First-principles data

BLYP gives W5B21 [P63/m] a lattice parameter along the a axis of 9.037 angstrom and a lattice parameter c of 6.472 angstrom.

B3LYP gives orthorhombic K₃SbS₄ a computed band gap of 3.55 eV.

B3LYP gives trirutile NiTa₂O₆ a site-resolved spin magnetic moment of Ni of 1.70 Bohr magnetons. In the lab, it shows an ordered moment of 1.6 μB (for Ni, 1.5 K, neutron powder diffraction).

r²SCAN+D3 gives Fe₂MnGa [Fm3̄m] a site-resolved spin magnetic moment of Fe of 2.57 Bohr magnetons and a site-resolved spin magnetic moment of Mn of 3.44 Bohr magnetons.

r²SCAN-L predicts that CsCl-type RhAl has an average volume per atom of 13.3 Å^3/atom.

r²SCAN+rVV10 predicts that K2ZnSn2Se6 [P4/ncc] has a lattice parameter along the a axis of 8.144 angstrom and a lattice parameter c of 19.582 angstrom. When K2ZnSn2Se6 (P4/ncc) is measured, a = 8.151, c = 19.57 Å (293 K, diffraction).

hybrid DFT (HSE06) gives stephanite (Ag₅SbS₄) a heat of formation of -0.18 eV atom⁻¹.

PBE+D3 predicts that Bi12TiO20 [I23] has a shear modulus of a randomly oriented polycrystal of 32.7 GPa, a tensile modulus (isotropic) of 82.8 GPa, a ν_iso of 0.265, an elastic stiffness c11 of 122 GPa, an elastic stiffness c12 of 27.0 GPa and an elastic stiffness c13 of 27.0 GPa. Measurements on it find a C11 of 125 GPa (295 K) and a C12 of 26 GPa (295 K, piezoelectric resonance).